Computed values

Task: estimate the DFT-PBE result for MnP-type NiSi (Pnma, #62) ((001)-plane biaxial strain: +1.6%).
Answer: volume 12.4 Å³ per atom
As measured, unstrained NiSi (Pnma) has a volume of 12.10 Å³/atom (diffraction).

Q: What does MEAM (force field) give for B1 AlN ((111)-plane biaxial strain: +1.6%)?
A: The volume is 8.8 Å³ per atom.
Measurements on unstrained AlN (P63mc) find a volume of 10.43 Å³/atom (diffraction).

Task: estimate the DFT-PBEsol result for SrTi2SnS6 (P4/mmm) (at 6 GPa).
Answer: volume 19.5 Å³ per atom

Task: estimate the DFT-PBE result for Sn2GeN4 (P21/m).
Answer: volume 15.8 Å³ per atom

Q: What does PET-MAD-S 1.6 (machine-learned potential) give for Ge2 O5 W1 (C2/m, #12)?
A: The volume is 15.2 Å³ per atom.

Q: What does MACE-MPA-0 (machine-learned potential) give for Al2 Ca1 Hf1 O6 (R32, #155) (at a pressure of 9 GPa)?
A: The volume is 9.6 Å³ per atom.

Task: estimate the revPBE result for Li2HfMoO6 (R3) (-0.8% biaxial strain in the (0001) plane).
Answer: volume 11.9 Å³ per atom

Q: What does PBE+D3(BJ) give for Al4 S2 Se1 Te1 (P3m1, #156) (+1% strain applied along the [11-20] axis)?
A: The volume is 24.4 Å³ per atom.

Q: What does PBE+U give for SrMn4O9 (Pmmn)?
A: The volume is 11.7 Å³ per atom.

Task: estimate the Stillinger-Weber (force field) result for Hg4 S1 Se1 Te2 (Aem2, #39).
Answer: volume 29.9 Å³ per atom

Q: What does revTPSS give for Cu2NiPbS4 (I-4) (+1.6% uniaxial strain along [001])?
A: The volume is 19.7 Å³ per atom.

Task: estimate the PBE+U result for K2YV5O15 (Cmmm).
Answer: volume 11.9 Å³ per atom

Q: What does DFT-PBEsol give for As2 Ni2 Sr1 (P4/nmm, #129)?
A: The volume is 16.8 Å³ per atom.

Q: What does SevenNet-0 (machine-learned potential) give for GeSi2N4 (R3m) (+2.4% biaxial strain in the (11-20) plane)?
A: The volume is 9.4 Å³ per atom.

Q: What does r²SCAN+D3(BJ) give for Ga4TeSe3 (P-3m1) (P-3m1 order with 17% unlike pairs)?
A: The volume is 25.9 Å³ per atom.

Task: estimate the rigid-ion Morse (force field) result for CaAl2SnO6 (R32) (at 15 GPa).
Answer: volume 9.4 Å³ per atom

Q: What does DFT-PBEsol give for orthorhombic perovskite RbNbO3 (-1.2% strain applied along the [001] axis)?
A: The volume is 13.3 Å³ per atom.
Experimentally, unstrained RbNbO3 (Amm2) has a volume of 13.63 Å³/atom (300 K, diffraction).

Q: What does CHGNet 0.3.0 (machine-learned potential) give for Co1 Pd1 Si4 Ta2 (Pm, #6) (at a pressure of 3 GPa) (remark: doubtful: it relaxed to a cell whose proportions differ from the given one's by over 8%)?
A: The volume is 14.1 Å³ per atom.

Task: estimate the DFT-PBEsol result for C1 Hf1 N1 Zr1 (P4/mmm, #123).
Answer: volume 12.0 Å³ per atom

Q: What does DFT (LDA) give for SrSc2NbO6 (R32)?
A: The volume is 12.1 Å³ per atom.

Q: What does SevenNet-0 (machine-learned potential) give for Al1 Mo6 Pt1 (Pm-3, #200) (+2% strain applied along the [001] axis)?
A: The volume is 15.8 Å³ per atom.

Q: What does DFT-PBEsol give for Ga3 In2 N6 Sc1 (P3m1, #156)?
A: The volume is 13.2 Å³ per atom.

Task: estimate the PBE+D3(BJ) result for hexagonal close-packed Zn (-2% strain applied along the [0001] axis).
Answer: volume 14.2 Å³ per atom
Experimentally, unstrained Zn (P63/mmc) has a volume of 15.21 Å³/atom (diffraction).

Q: What does GFN1-xTB (tight binding) give for Ge7 Si3 (R3m, #160) ((10-10)-plane biaxial strain: -0.8%)?
A: The volume is 23.4 Å³ per atom.

Task: estimate the DFT-PBEsol result for Cl6 Li1 Nb1 (R-3, #148) (-1.6% strain applied along the [0001] axis).
Answer: volume 22.7 Å³ per atom

Q: What does DFT-PBEsol give for Ru6Ge2Si (P-6) (-0.5% biaxial strain in the (0001) plane)?
A: The volume is 13.8 Å³ per atom.

Q: What does PET-OMat-S (machine-learned potential) give for Ge2 Ni2 Pd4 Si1 (Pm, #6)?
A: The volume is 14.2 Å³ per atom.

Q: What does PET-MAD-S 1.6+D3(BJ) (machine-learned potential) give for O2 S1 Se1 Sr2 (Cc, #9) ((001)-plane biaxial strain: +1%)?
A: The volume is 21.5 Å³ per atom.

Task: estimate the PET-MAD-S 1.6 (machine-learned potential) result for InGaAs2 (P3m1).
Answer: volume 25.7 Å³ per atom

Q: What does PET-OMat-S (machine-learned potential) give for Ni1 S1 (F-43m, #216)?
A: The volume is 15.8 Å³ per atom.
In the lab, Ni1 S1 (R3m) shows a volume of 14.02 Å³/atom (diffraction).

Q: What does PBE+D3(BJ) give for Br8 Nb3 (R-3m, #166) ((0001)-plane biaxial strain: +2%)?
A: The volume is 25.9 Å³ per atom.
In the lab, unstrained Br8 Nb3 (R-3m) shows a volume of 25.64 Å³/atom (diffraction).

Task: estimate the DFT (LDA) result for InAlPSb (R3m) (+1% biaxial strain in the (0001) plane).
Answer: volume 26.8 Å³ per atom